Calculated properties

PW91 gives BiFe₂SbO₆ (Cm) (+2% biaxial strain in the (100) plane) a maximum atom-resolved spin moment of 3.855 μ_B.
DFT-PBEsol gives a freestanding sheet of Mn₂AsPS₆ (+1.5% biaxial strain in its plane) a maximum atom-resolved spin moment of 1.946 μ_B.
DFT-r2SCAN gives MnV2O6 (C2/c) a maximum atom-resolved spin moment of 4.440 μ_B.
PBE+U predicts that Ba₂Co₃AgO₆ (Fmmm) has a maximum atom-resolved spin moment of 2.580 μ_B.
DFT-PBE predicts that LuMnGe (Pnma) has a maximum atom-resolved spin moment of 3.080 μ_B.
mBJ gives RbCuMnS2 (I-4m2) (-1.5% biaxial strain in the (001) plane) a maximum atom-resolved spin moment of 4.275 μ_B.
DFT-PBEsol predicts that ordered MnZr₀.₅Ti₀.₅O₃ (R3) (remark: not the ground state) has a maximum atom-resolved spin moment of 3.945 μ_B.
DFT-PBE gives MnAlO₃ (P1̄) (+2.4% biaxial strain in the (001) plane) a maximum atom-resolved spin moment of 3.564 μ_B, an energy difference ΔE with respect to the unstrained lattice of 11.72 meV per atom and a ⟨σ∥⟩ (tension positive) of 8.223 GPa.
PBE+U predicts that MnSb₂O₆ (P321) has a maximum atom-resolved spin moment of 4.630 μ_B. When it is measured, the ordered moment is 4.12 μB (for Mn, 6 K, neutron powder diffraction).
DFT-r2SCAN gives CsCrOF3 (Pbam) a maximum atom-resolved spin moment of 2.070 μ_B.
DFT (LDA) gives MnTi₂PbO₆ (R3) a maximum atom-resolved spin moment of 4.457 μ_B.
PBE+D3(BJ) gives TaW₂ReSe₈ (Pmm2) (+1.6% uniaxial strain along [001], other dimensions held) (remark: doubtful) a maximum atom-resolved spin moment of 0.097 μ_B.
HSEsol gives KLaCrO4 (Cmmm) (Amm2 order with 67% unlike pairs) a maximum atom-resolved spin moment of 2.723 μ_B.
DFT-HSE06 gives a freestanding sheet of CrFeBr₆ (remark: not the ground state; doubtful) a maximum atom-resolved spin moment of 4.013 μ_B.
DFT (LDA) predicts that NaMnAs (P4/nmm) (+1.2% biaxial strain in the (110) plane) has a maximum atom-resolved spin moment of 3.694 μ_B, an energy difference ΔE with respect to the unstrained lattice of 1.786 meV per atom and a ⟨σ∥⟩ (tension positive) of 1.072 GPa. In experiments on unstrained NaMnAs (tetragonal Cu2Sb-type, P4/nmm), the ordered moment is 4 μB (powder, for Mn, neutron diffraction).
PBE+U predicts that CsCoNb2O7 (Pmc21) has a maximum atom-resolved spin moment of 3.000 μ_B.
PBE+D3(BJ) gives Mo₃ReS₈ (P6̄m2) (-1% biaxial strain in the (0001) plane) (remark: doubtful) a maximum atom-resolved spin moment of 0.000 μ_B.
DFT-PBE gives BiVO₃ (P4mm) (on the lattice of BiNiO3) (remark: doubtful) a maximum atom-resolved spin moment of 1.247 μ_B.
DFT-PBEsol predicts that cubic perovskite KMnF₃ (Pm3̄m) (remark: not the ground state) has a maximum atom-resolved spin moment of 4.460 μ_B. In experiments on KMnF3 (Pm-3m), the ordered moment is 5 μB (perovskite, for Mn).
LDA (VWN)+U predicts that CdNiO₂ (R3̄m) (-1.2% biaxial strain in the (0001) plane) has a maximum atom-resolved spin moment of 1.752 μ_B.
DFT-r2SCAN predicts that Mn3Co3B4O12 (R3) has a maximum atom-resolved spin moment of 4.510 μ_B.
DFT (LDA) predicts that Ge₂VBiS₅ (P3m1) (at 3 GPa) has a maximum atom-resolved spin moment of 2.351 μ_B.
DFT-HSE06 gives a sheet of MnOBr a maximum atom-resolved spin moment of 3.961 μ_B.
DFT-PBEsol predicts that HFeSe₂ (Pnnm) (+2.4% biaxial strain in the (001) plane, other dimensions held) has a maximum atom-resolved spin moment of 0.817 μ_B, an energy difference ΔE with respect to the unstrained lattice of 11.70 meV per atom and a ⟨σ∥⟩ (tension positive) of 5.339 GPa.
PBE0 gives inverse Heusler Mn₂CoAl (+2.4% biaxial strain in the (001) plane, other dimensions held) (remark: doubtful) a maximum atom-resolved spin moment of 3.815 μ_B.
DFT-r2SCAN predicts that Fe₃Ni₂ (C2/m) (+2.4% biaxial strain in the (100) plane) has a maximum atom-resolved spin moment of 2.832 μ_B. Measurements on unstrained Fe0.6Ni0.4 (alloy, Fm-3m) find an ordered moment of 2.44 μB (polycrystal, for Fe, 298 K, disordered, neutron scattering).
PBEsol+U gives RbNiI₃ (P6₃/mmc) a maximum atom-resolved spin moment of 1.529 μ_B.
WC gives Hf2TiVO8 (P2/m) (+4.5% shear strain between [001] and [010]) a maximum atom-resolved spin moment of 0.979 μ_B.
PBE+U predicts that LiBiMnO₄ (Imma) has a maximum atom-resolved spin moment of 3.870 μ_B.
DFT-PBE predicts that murashkoite (FeP) (-1% biaxial strain in the (010) plane) has a maximum atom-resolved spin moment of 0.651 μ_B and a ⟨σ∥⟩ (tension positive) of -4.228 GPa. Experimentally, unstrained FeP (MnP-type orthorhombic, helimagnetic, Pnma) has an ordered moment of 0.37 μB (for Fe, neutron diffraction).
DFT-PBE gives alpha-FeSO₄ (Cmcm) a maximum atom-resolved spin moment of 3.344 μ_B. When it is measured, the ordered moment is 4.1 μB (orthorhombic, for Fe, 4.2 K).
PBE+U predicts that ScBiFe₂O₆ (R3) has a maximum atom-resolved spin moment of 4.124 μ_B.